## americium dioxide (AmO2) (space group P4_2/mnm, no. 136)
r²SCAN results
V/N: 15 Å^3/atom
measured: AmO2 (Fm-3m): volume 12.95 Å³/atom (diffraction)

## CdPb4S4Te (space group I4/m, no. 87), ε_[100] = +1%, uniaxial
r²SCAN results
V/N: 27 Å^3/atom

## tetrachlorosilane (SiCl4) (space group I-43m, no. 217), external pressure of 0.5 GPa
GW (G₀W₀@HSE06) results
calculated E_gap: 9.4 eV

## F6InMnV (space group P312, no. 149), ε_[11-20] = -3.6%, uniaxial
rMS-RPBEl results
total magnetic moment per atom: 0.8 μ_B/atom

## Al4As5B2Sb (space group P3m1, no. 156)
SevenNet-0 (machine-learned potential) results
frequency of the lowest Γ-point optical mode (negative values denote imaginary frequencies): 33.74 cm^-1

## Si2W3 (space group P4/mbm, no. 127), +1% (001) biaxial strain
vdW-DF-cx results
electronic DOS in a window of about ±0.2 eV centered on the Fermi energy: 0.510 states/eV per atom

## Al3Mn2Zn3 (space group Pmmm, no. 47)
PET-OMat-S (machine-learned potential) results
V/N: 14 Å^3/atom

## vanadium dioxide (VO2) (space group Fmm2, no. 42), constrained to the TaO2 lattice
SOGGA results
electronic DOS in a window of about ±0.2 eV centered on the Fermi energy: 0.486 states/eV per atom
⟨vF⟩: 1.691 10⁵ m/s
spin polarization near EF: -52.53 %
maximum site-projected spin moment: 0.586 μ_B

## C4MoV3 (space group I4/mmm, no. 139)
revTPSS results
remark: doubtful: it includes the strain energy of another functional's geometry
heat of formation: -0.4 eV per atom

## zinc telluride (ZnTe) (space group R3m, no. 160)
HSE06 results
V/N: 29 Å^3/atom
measured: ZnTe (F-43m): volume 28.08 Å³/atom (diffraction)

## CuAu-ordered CuInS2 (space group P-4m2)
PBE0 results
energy at which optical absorption first reaches 10 per micrometre: 2.550 eV
R(589 nm): 22.57 %
refractive index at 589 nm: 2.761
imaginary part of the refractive index at 589 nm: 0.342
refractive index at 193 nm: 2.430
imaginary part of the refractive index at 193 nm: 1.490
measured: CuInS2 (chalcopyrite, I-42d): refractive index 2.6

## Fe5Ir4 (space group I4/mmm), +3.6% shear strain between [110] and [001]
LDA results
remark: not the ground state
electronic DOS in a window of about ±0.2 eV centered on the Fermi energy: 1.417 states/eV per atom
spin polarization near EF: 2.01 %
maximum site-projected spin moment: 1.621 μ_B